{"formula": "Ru4RhNi", "sg": "P3m1", "case": "at 7.5 GPa", "xc": "PET-OMat-S (machine-learned potential)", "cell volume per atom [A^3/atom]": 13.1}
{"formula": "Sc₂In₂Al₃N₇", "sg": "Cm, no. 8", "xc": "PET-OMat-S (machine-learned potential)", "cell volume per atom [A^3/atom]": 10.8}
{"formula": "CoCu₃Al₄", "sg": "Cmmm, no. 65", "xc": "PBEsol", "cell volume per atom [A^3/atom]": 12.4}
{"formula": "NpPt", "sg": "Cmcm", "xc": "HSE06", "cell volume per atom [A^3/atom]": 23.6}
{"formula": "Xe", "sg": "Im-3m", "xc": "HSE06+D3", "cell volume per atom [A^3/atom]": 73.1}
{"formula": "rutile SnO2", "sg": "P42/mnm", "case": "-3% biaxial strain in the (100) plane", "xc": "MACE-MPA-0 (machine-learned potential)", "cell volume per atom [A^3/atom]": 12.2, "experiment": "unstrained SnO2 (P42/mnm): volume = 11.91 Å³/atom (diffraction)"}
{"formula": "Sr₅Ag", "sg": "P4/mmm, no. 123", "case": "+2% biaxial strain parallel to (100)", "xc": "PET-MAD-S 1.6 (machine-learned potential)", "cell volume per atom [A^3/atom]": 48.0}
{"formula": "TiRu₂Pt", "sg": "P4/mmm, no. 123", "xc": "PET-OMat-S (machine-learned potential)", "cell volume per atom [A^3/atom]": 14.5}